Computed values

delta-ZnCl<sub>2</sub>, -2.4% uniaxial deformation along [010], cell otherwise fixed by PBEsol → average nearest-neighbor distance ⟨d<sub>NN</sub>⟩ 2.263 Å, shortest Zn–neighbor distance in the first coordination shell 2.262 Å, maximum distance from Zn to its first-shell neighbors 2.270 Å
InB2As3 in P-6m2 by PBE+D3(BJ) → volume per atom 18 Å³ per atom
InGa2Al2P5 in R3m by PBE → calculated VBM–CBM gap 1.1 eV
Al2Cu in I4/mmm, at 9 GPa by revTPSS → density of states within about 0.2 eV of the Fermi energy 0.362 states/eV per atom
VO<sub>2</sub> in I4<sub>1</sub>/amd by PBE → density of states within about 0.4 eV of the Fermi energy 0.632 states/eV per atom, spin polarization P close to the Fermi level 96.14 %, maximum spin magnetic moment on a single atom 0.871 μ_B, energy relative to the I4/mmm phase 41.54 meV per atom
α-Ta5Si3 in I4/mcm, +1.6% biaxial strain in the (001) plane by PBEsol → density of states within about 0.4 eV of the Fermi energy 0.383 states/eV per atom, elastic strain energy 10.56 meV per atom, avg. in-plane stress (+ = tension) 6.654 GPa
beta-tridymite SiO<sub>2</sub> in P6<sub>3</sub>/mmc by Tersoff (force field) → volume per atom 18 Å³ per atom [measured: volume = 15.23 Å³/atom (diffraction)]
Fe<sub>3</sub>Co<sub>3</sub>Ni<sub>2</sub> in Pmmm by PET-OMat-S (machine-learned potential) → bulk modulus 164 GPa
CdMg<sub>4</sub>S<sub>3</sub>Se<sub>2</sub> in R3m by LDA → electron effective mass 0.21 m_e
SnGe<sub>2</sub>Te<sub>3</sub> in I4/mmm by PET-OMat-S (machine-learned potential) → volume per atom 29 Å³ per atom
HgPbBi<sub>2</sub> in P3m1 by PBE → density of states within about 0.2 eV of the Fermi energy 0.303 states/eV per atom
Cu<sub>2</sub>ZnSnO<sub>4</sub> in P-3m1, -2.4% biaxial strain parallel to (0001), zero out-of-plane strain by PBEsol (remark: doubtful) → density of states within about 0.2 eV of the Fermi energy 0.431 states/eV per atom
ordered MoSe<sub>1.75</sub>S<sub>0.25</sub>, two-dimensional structure, in-plane ε<sub>xx</sub> = ε<sub>yy</sub> = +1% by PBEsol → average nearest-neighbor distance ⟨d<sub>NN</sub>⟩ 2.479 Å, height difference Δz between the highest and lowest atoms 3.352 Å, shortest Mo–neighbor distance in the first coordination shell 2.397 Å, maximum distance from Mo to its first-shell neighbors 2.527 Å
fluorite-type BaBr2 in Fm-3m by PBEsol → lowest zone-centre optic mode frequency (negative when imaginary) 97.21 cm⁻¹, mean clamped-ion dielectric constant 3.420, orientationally averaged refractive index in the long-wavelength limit 1.849, birefringence Δn (n<sub>e</sub> − n<sub>o</sub>) 0.000 [measured: BaBr2 (Pnma): refractive index = 1.75 (at 589 nm, 298 K)]
α-AlPO<sub>4</sub> by HSE03 → calculated smallest direct gap 7.265 eV
Ba<sub>4</sub>VOs<sub>2</sub>O<sub>12</sub> in R-3m by PBE+U → volume per atom 14 Å³ per atom
NbW in Cmmm by PBEsol → E<sub>form</sub> -0.1 eV/atom
NaZnHBr2 in Pmmm by PBEsol → calculated smallest direct gap 2.346 eV
Cs4BiTaCl12 in R-3m by WC → hole effective mass (harmonic mean over directions) 3.407 m_e
Ni<sub>3</sub>Fe in Fm-3m by PBE → E<sub>form</sub> 0.0 eV/atom
InGaSSe, sheet, +1% biaxial strain in its plane by PBEsol → E<sub>vac</sub> − E<sub>VBM</sub> 5.9 eV
Cd2SeTe in R3m, -1% biaxial strain in the (0001) plane by PET-MAD-S 1.6+D3(BJ) (machine-learned potential) → lowest zone-centre optic mode frequency (negative when imaginary) 31.59 cm⁻¹
WNi in P4/mmm, +1.6% biaxial strain in the (001) plane by CHGNet 0.3.0 (machine-learned potential) → elastic strain energy 4.542 meV per atom, avg. in-plane stress (+ = tension) 3.363 GPa
WO3 in P4/nmm, +1.6% biaxial strain in the (001) plane, other dimensions held by PET-MAD-S 1.6 (machine-learned potential) (remark: without LO-TO splitting) → highest optical phonon frequency at Γ 950 cm⁻¹